Calculated properties

[rSCAN] cubic SrTiO₃: conduction-band effective mass = 0.60 m₀ [expt.: electron mass 1.5 mₑ (a cyclotron mass, at a low temperature, by quantum oscillations, on electron-doped single crystals)]
[DFT (PBEsol)] PbBi₂Se₄, ultrathin sheet: conduction-band effective mass = 0.11 m₀
[BLYP] ScAl₃O₆ (No. 146): conduction-band effective mass = 2.98 m₀
[DFT (PBE)] GaInO₃ (No. 161): conduction-band effective mass = 0.17 m₀
[vdW-DF-cx] GeSi₂ (No. 8) (remark: doubtful): conduction-band effective mass = 0.29 m₀
[PBEsol+SOC] antifluorite K₂Se, -1.5% biaxial strain in the (001) plane: conduction-band effective mass = 0.32 m₀
[MS2] ScTaO₄ (No. 14): conduction-band effective mass = 0.66 m₀
[DFT (r2SCAN)] CdSc₂O₄ (No. 227): conduction-band effective mass = 0.38 m₀
[rev-vdW-DF2] YScGa₄N₆ (No. 8), -1.2% biaxial strain in the (001) plane: conduction-band effective mass = 0.42 m₀
[PBE+D3(BJ)] Mo4S3Se2Te3 (Pm), +2% biaxial strain in the (001) plane (remark: doubtful): conduction-band effective mass = 0.61 m₀
[LAK] PbTi₂GeO₆ (No. 99) (remark: doubtful): conduction-band effective mass = 1.34 m₀
[r2SCAN+D3(BJ)] Ga3AlB2N6 (P-6m2): conduction-band effective mass = 0.36 m₀
[DFT (r2SCAN)] Sr2HfTiO6 (Pmm2), -1.5% biaxial strain in the (010) plane (remark: doubtful): conduction-band effective mass = 0.95 m₀
[DFT (PBEsol)] LaSc₂S₄I (No. 123): conduction-band effective mass = 0.76 m₀
[vdW-DF] CdZnSSe (No. 156): conduction-band effective mass = 0.10 m₀
[DFT (PBEsol)] Sc₄Se₃Te₃ (No. 5) (remark: doubtful): conduction-band effective mass = 1.51 m₀
[DFT (PBEsol)] Na₂PtO₆ (No. 148) (remark: doubtful): conduction-band effective mass = 0.94 m₀
[DFT (PBE)] GaInBN3 (P3m1): conduction-band effective mass = 0.17 m₀
[DFT (PBE)] SnWO5 (Pm), +1% biaxial strain in the (001) plane, other dimensions held: conduction-band effective mass = 0.46 m₀
[DFT (PBEsol)] YScInN₃ (No. 8): conduction-band effective mass = 0.31 m₀
[DFT (PBE)] BaSr₂Sn₃O₉ (No. 123): conduction-band effective mass = 0.17 m₀
[DFT (PBE)] α-Ga2O3 (R-3c): conduction-band effective mass = 0.21 m₀ [expt.: Ga2O3 (alpha (corundum, rhombohedral), R-3c): electron mass 0.297 m_e (film, in the basal plane, infrared ellipsometry)]
[DFT (PBE)] YTaO4 (P-4m2) (remark: doubtful): conduction-band effective mass = 0.69 m₀
[GLLB-SC] beta-SbO₂: conduction-band effective mass = 0.83 m₀
[DFT (r2SCAN)] KYHf₂O₆ (No. 225): conduction-band effective mass = 0.56 m₀
[DFT (LDA)] CuBiPCl (No. 156): conduction-band effective mass = 0.39 m₀
[GLLB-SC] TlBiS₂ (No. 166): conduction-band effective mass = 0.22 m₀
[DFT (PBE)] In₂Ga₂SeTe₃ (No. 42), +1.5% biaxial strain in the (100) plane: conduction-band effective mass = 0.17 m₀
[DFT (r2SCAN)] h-BN: conduction-band effective mass = 0.55 m₀
[DFT (PBE)] α-quartz SiO₂ (No. 152), -1% biaxial strain in the (0001) plane: conduction-band effective mass = 0.50 m₀ [expt.: SiO2 (amorphous): electron mass 0.5 m_e (film, tunnelling effective mass, thermally grown thin oxide, Fowler-Nordheim tunnelling)]
[DFT (PBE)] Hf₂Zr₃O₁₀ (No. 139), -1.5% biaxial strain in the (001) plane: conduction-band effective mass = 0.80 m₀
[DFT (r2SCAN)] tetragonal SrZrO3 (I4/mcm): conduction-band effective mass = 0.69 m₀